Experimentally, LaTaO4 (Cmc21) has a = 3.948, b = 14.688, c = 5.679 Å (diffraction, on the paper's own axes). Calculations on orthorhombic lanthanum orthotantalate with hybrid DFT (HSE06) yield a lattice constant a of 3.940 Å, a lattice constant b of 14.80 Å, a lattice constant c of 5.633 Å, a density of 7.762 g/cm³, a mean distance to the nearest neighbour of 2.020 Å and a mean distance from La to its 9 nearest neighbours of 2.626 Å. Calculations on TiRh2Si (I4/mmm) with DFT (PBEsol) yield a lattice constant a of 3.912 Å, a lattice constant c of 7.015 Å, a density of 8.715 g/cm³, a mean distance to the nearest neighbour of 2.627 Å and a mean distance from Rh to its 12 nearest neighbours of 2.674 Å. When CeO2 (Fm-3m) is measured, a = 5.41 Å (fluorite, X-ray diffraction) and the density is 7.3 g/cm³ (given as specific gravity). With hybrid DFT (HSE06), we obtain for ceria (ceric oxide) (No. 225) a lattice constant a of 5.394 Å, a density of 7.282 g/cm³, a mean distance to the nearest neighbour of 2.336 Å and a mean distance from Ce to its 8 nearest neighbours of 2.336 Å. When CeCoGeH (P4/nmm) is measured, a = 4.04, c = 7.735 Å. With DFT (r2SCAN), we obtain for tetragonal CeCoGeH (No. 129) a lattice constant a of 3.970 Å, a lattice constant c of 7.426 Å, a density of 7.737 g/cm³, a mean distance to the nearest neighbour of 2.365 Å and a mean distance from Ge to its 4 nearest neighbours of 2.348 Å. With DFT (PBEsol), we obtain for YInAl2 (P4/mmm) a lattice constant a of 4.367 Å, a lattice constant c of 4.282 Å, a density of 5.240 g/cm³, a mean distance to the nearest neighbour of 3.058 Å and a mean distance from Y to its 12 nearest neighbours of 3.068 Å. Calculations on orthorhombic CrZrTaC3 (No. 44) with DFT (PBEsol) yield a lattice constant a of 3.145 Å, a lattice constant b of 4.474 Å, a lattice constant c of 9.246 Å, a density of 9.197 g/cm³, a mean distance to the nearest neighbour of 2.168 Å and a mean distance from Zr to its 6 nearest neighbours of 2.257 Å. With DFT (r2SCAN), we obtain for LiIrNiGa (F-43m) a lattice constant a of 5.791 Å, a density of 11.20 g/cm³, a mean distance to the nearest neighbour of 2.508 Å and a mean distance from Ir to its 8 nearest neighbours of 2.508 Å. Calculations on ErPdAsP (P4/nmm) with DFT (PBEsol) yield a lattice constant a of 3.891 Å, a lattice constant c of 9.467 Å, a density of 8.793 g/cm³, a mean distance to the nearest neighbour of 2.648 Å and a mean distance from Er to its 12 nearest neighbours of 3.017 Å. With DFT (r2SCAN), we obtain for orthorhombic BaAg2Al (No. 63) a lattice constant a of 4.391 Å, a lattice constant b of 12.54 Å, a lattice constant c of 7.591 Å, a density of 6.040 g/cm³, a mean distance to the nearest neighbour of 2.844 Å and a mean distance from Ba to its 19 nearest neighbours of 3.874 Å. With rev-vdW-DF2, we obtain for a sheet of ordered GeSe0.5Te0.5 (two layers, parallel, Se over Ge) a lattice constant a of 3.921 Å, a mean distance to the nearest neighbour of 2.684 Å, a height between the outermost atoms of 14.24 Å and a spacing of the two layers' centres of 8.913 Å. Calculations on Y2Ir3Ga (R-3m) with DFT (PBEsol) yield a lattice constant a of 5.499 Å, a lattice constant c of 12.03 Å, a density of 13.03 g/cm³, a mean distance to the nearest neighbour of 2.690 Å and a mean distance from Y to its 16 nearest neighbours of 3.147 Å. With DFT (r2SCAN), we obtain for orthorhombic Hf4C3S (No. 65) a lattice constant a of 6.813 Å, a lattice constant b of 9.541 Å, a lattice constant c of 3.344 Å, a density of 11.95 g/cm³, a mean distance to the nearest neighbour of 2.323 Å and a mean distance from Hf to its 6 nearest neighbours of 2.390 Å. Calculations on orthorhombic Ag2SiSSe2 (No. 36) with hybrid DFT (HSE06) yield a lattice constant a of 12.28 Å, a lattice constant b of 7.228 Å, a lattice constant c of 6.397 Å, a density of 5.073 g/cm³, a mean distance to the nearest neighbour of 2.343 Å and a mean distance from S to its 4 nearest neighbours of 2.420 Å. Calculations on trigonal Ca2Ni3CuSi2 (No. 156) with DFT (r2SCAN) yield a lattice constant a of 3.981 Å, a lattice constant c of 9.896 Å, a density of 4.595 g/cm³, a mean distance to the nearest neighbour of 2.450 Å and a mean distance from Si to its 6 nearest neighbours of 2.335 Å. Calculations on orthorhombic LaAuSbBi (No. 25) with DFT (PBEsol) yield a lattice constant a of 4.542 Å, a lattice constant b of 4.545 Å, a lattice constant c of 10.11 Å, a density of 10.61 g/cm³, a mean distance to the nearest neighbour of 3.059 Å and a mean distance from La to its 12 nearest neighbours of 3.360 Å. With hybrid DFT (HSE06), we obtain for Ag2GeSTe2 (Cmc21) a lattice constant a of 13.30 Å, a lattice constant b of 7.443 Å, a lattice constant c of 6.817 Å, a density of 5.668 g/cm³, a mean distance to the nearest neighbour of 2.475 Å and a mean distance from Ge to its 4 nearest neighbours of 2.448 Å.